We ran HSE06 on tellurium-site bromine (site 2 of 3) in a sheet of Bi2Te3 (dibismuth tritelluride) (1 in 18) and found that its calculated largest energy gap near the Fermi level is 1.446 eV and its calculated energy gap between occupied and unoccupied states is 0.000 eV. We ran HSE06 on bismuth-site germanium in Cs2Sr2AsBi (space group P4mm) (1 in 4) (remark: doubtful) and found that its calculated largest energy gap near the Fermi level is 0.634 eV and its calculated energy gap between occupied and unoccupied states is 0.634 eV. We ran optPBE-vdW on a neutral cesium vacancy in CsMg4Bi3 (space group P4/mmm) (32-atom cell) and found that its calculated largest energy gap near the Fermi level is 0.786 eV and its calculated energy gap between occupied and unoccupied states is 0.000 eV. When tungsten-site ruthenium in tetragonal barium tungsten oxide (1 in 8) is calculated with HSE06, the calculated largest energy gap near the Fermi level is 2.561 eV, the calculated energy gap between occupied and unoccupied states is 2.561 eV, the net μ_spin per cell is 2 Bohr magnetons and the largest on-site spin moment is 0.950 Bohr magnetons. When neutral antisite phosphorus on the aluminum sublattice (next to 1 As and 3 P) in Ga3Al3P5As (space group P2) (24-atom cell) is calculated with HLE17 (remark: doubtful), the calculated largest energy gap near the Fermi level is 0.813 eV. When zinc-site aluminum in BaZn2B2O6 (space group P-1) (1 in 6) is calculated with PBEsol+D3, the calculated largest energy gap near the Fermi level is 1.984 eV and the calculated energy gap between occupied and unoccupied states is 0.199 eV. As measured, undoped CdSnP2 (I-42d) has a band gap of 1.2 eV. We ran HSEsol+SOC on tin-site titanium in chalcopyrite cadmium tin diphosphide (space group I-42d) (1 in 8) and found that its calculated largest energy gap near the Fermi level is 1.478 eV and its calculated energy gap between occupied and unoccupied states is 1.478 eV. We ran HSE06 on MgCdHg2Se4 (space group I-42m) and found that its calculated largest energy gap near the Fermi level is 1.141 eV and its calculated energy gap between occupied and unoccupied states is 1.141 eV. When lithium-site mercury in LiYW2O8 (lithium yttrium double tungstate) (space group P2/c) (1 in 4) is calculated with DSH, the calculated largest energy gap near the Fermi level is 4.061 eV, the calculated energy gap between occupied and unoccupied states is 1.504 eV, the net μ_spin per cell is 1 Bohr magnetons and the largest on-site spin moment is 0.228 Bohr magnetons. When CdIn7Se8 (space group P-6m2) (close pair) is calculated with HSE06+D3(BJ), the calculated largest energy gap near the Fermi level is 1.123 eV and the calculated energy gap between occupied and unoccupied states is 1.123 eV. When CaZnSi2N4 (space group I-4) is calculated with r2SCAN+D3(BJ)-ATM, the calculated largest energy gap near the Fermi level is 3.276 eV and the calculated energy gap between occupied and unoccupied states is 3.276 eV. We ran HSE06 on tin-site indium in SnSb4Se7 (space group P21/m) (1 in 4) and found that its calculated largest energy gap near the Fermi level is 0.615 eV and its calculated energy gap between occupied and unoccupied states is 0.000 eV. When cadmium-site copper in CdInPS (space group R3m) (1 in 7) is calculated with HSE06, the calculated largest energy gap near the Fermi level is 1.530 eV and the calculated energy gap between occupied and unoccupied states is 0.000 eV. When a neutral Zn interstitial in spinel CdIn2O4 (space group Fd-3m) (28-atom cell) is calculated with r2SCAN, the calculated largest energy gap near the Fermi level is 1.123 eV and the calculated energy gap between occupied and unoccupied states is 0.000 eV. We ran HSE06 on NaBe4As3 (space group P4/mmm) and found that its calculated largest energy gap near the Fermi level is 0.738 eV and its calculated energy gap between occupied and unoccupied states is 0.738 eV. Measurements on undoped CuGaO2 (R-3m) find a band gap of 2.55 eV (powder, optical absorption). When gallium-site rhenium in delafossite copper(I) gallium oxide (space group R-3m) (7.69% Re) is calculated with PBEsol (remark: doubtful: the moment doesn't fit the electron count, so bands are partly filled on this k-mesh), the calculated largest energy gap near the Fermi level is 0.469 eV and the calculated energy gap between occupied and unoccupied states is 0.000 eV.